Calculated properties

1. KNaBiCl6 (P312, No. 149): r2SCAN+rVV10 V/N 30.5 Å3/atom
2. ordoñezite (zinc antimonate): revTPSS V/N 11.5 Å3/atom [experiment: volume 11.19 Å³/atom (diffraction)]
3. K6I2Br3 (C2/m, No. 12): r2SCAN+rVV10 V/N 41.7 Å3/atom
4. BaPtIO6 (P312): r2SCAN meta-GGA V/N 16.1 Å3/atom
5. Ba4RhPd (C2/c): r2SCAN+rVV10 V/N 42.0 Å3/atom
6. Y2Cr2Ni15 (R-3m, No. 166): r2SCAN meta-GGA V/N 12.5 Å3/atom
7. Na6OsO6(O2) (P-1): r2SCAN meta-GGA V/N 12.3 Å3/atom
8. Np(HPO3)2 (P-3m1): r2SCAN+rVV10 V/N 13.5 Å3/atom
9. diantimony pentoxide (C2/c, No. 15): revTPSS V/N 11.7 Å3/atom [experiment: volume 11.37 Å³/atom (diffraction)]
10. Sr6GeN2 (C2/m, No. 12): r2SCAN+rVV10 V/N 31.1 Å3/atom
11. Ba6AgN3 (P-1, No. 2): r2SCAN+rVV10 V/N 32.1 Å3/atom
12. Rb4U3S10 (Cmmm, No. 65): r2SCAN+rVV10 V/N 29.2 Å3/atom